With HSE, we obtain for Ca4ScGa3O10 (P21/c) a heat of formation of -2.70 eV/atom.
With G0W0 with spin-orbit coupling, we obtain for Ag$_2$SnTe$_2$S (Cmc2$_1$, no. 36) a calculated E$_g$ of 0.44 eV.
With HSE, we obtain for HfSnO$_3$ (P2$_1$/c, no. 14) a calculated E$_g$ of 2.94 eV.
With r²SCAN, we obtain for Hf$_4$Co$_2$N (Fd$\bar{3}$m, no. 227) a heat of formation of -0.79 eV/atom.
Calculations on the (210) face of GeO$_2$ (Pbca, no. 61) with r²SCAN+rVV10 yield an ionization energy (IE) calculated with a semilocal XC functional of 8.33 eV and a semilocal electron affinity χ = E$_{vac}$ − E$_C$ of 5.33 eV.
Calculations on the (110) face of CaCu$_9$In$_2$ (P4/mbm, no. 127) with r²SCAN yield a specific surface energy of 1.36 J m⁻².
With r²SCAN, we obtain for TiInB (P$\bar{6}$m2, no. 187) a mean atomic volume of 15.1 Å^3/atom.
With r²SCAN, we obtain for the (021) face of La$_2$GdHfO$_5$N (Cmc2$_1$, no. 36) (remark: may be polar) a specific surface energy of 1.28 J m⁻².
Calculations on Na5Ca7Co4N12 (Pm) with r²SCAN yield a mean atomic volume of 15.6 Å^3/atom.
Calculations on the (010) face of Ni$_2$Al$_5$Ge (P2$_1$/m, no. 11) (no spin) with r²SCAN yield a workfunction of 4.27 eV.
Calculations on the (011) face of Pd$_5$Pb$_3$ (Pmmn, no. 59) with r²SCAN yield a workfunction of 4.34 eV.
With HSE, we obtain for wurtzite-derived Zn$_2$SbN$_3$ a calculated E$_g$ of 0.89 eV. As measured, Zn2SbN3 (alloy, P63mc) has a band gap of 1.55 eV (film, 4.25 K, near-band-edge photoluminescence).
With r²SCAN, we obtain for the (001) face of Hf$_3$Os$_2$Au$_2$ (I4/mmm, no. 139) (slab: large) a H adsorption energy (r2SCAN) of -0.07 eV.
With the study of doping limits (r²SCAN+rVV10, against HSE06's band edges), we obtain for ordered HfSe$_{0.5}$S$_{1.5}$ (P$\bar{3}$m1, no. 164) a p-type Fermi-level pinning energy above the valence-band maximum of 0.49 eV and an n-type pinning energy below the CBM of -1.19 eV.
With r²SCAN, we obtain for the (10$\bar{1}$1) face of HfIrAs (P$\bar{6}$2m, no. 189) a specific surface energy of 1.06 J m⁻².
With r²SCAN, we obtain for Cs2Ir5O10 (P-1) a heat of formation of -0.99 eV/atom.
Calculations on TiNiPd2 (P63/mmc) with r²SCAN yield a rigidity modulus of 88 GPa and an elastic modulus (E) of 231 GPa.
With r²SCAN, we obtain for the (100) surface of CaMgCd2Te4 (I-4) a specific surface energy of 0.56 J m⁻².
Calculations on Mg$_{11}$Ga$_{18}$S$_{36}$ (P1, no. 1) with HSE yield a calculated smallest direct gap of 3.70 eV, a calculated band gap including spin-orbit coupling of 3.67 eV, a ρ of 2.89 g/cm3 and a decomposition energy (negative if stable) of 41 meV/atom.
Calculations on K$_2$CN$_2$ (C2/m, no. 12) with HSE yield a calculated smallest direct gap of 4.74 eV.
Calculations on KTlLa$_4$O$_4$Te$_3$ (Cmmm, no. 65) with GGA-PBEsol yield a K$_0$ of 43 GPa.
With HSE, we obtain for Cd16Ga16O15N16Te (P1) a magnetic moment of 0.00 μ_B/atom.
With r²SCAN, we obtain for Sc$_3$Co$_7$Ni$_5$ (Fm$\bar{3}$m, no. 225) a K$_0$ of 154 GPa.
With r²SCAN, we obtain for CdZnAlAsSe$_2$ (P2, no. 3) a K$_0$ of 61 GPa.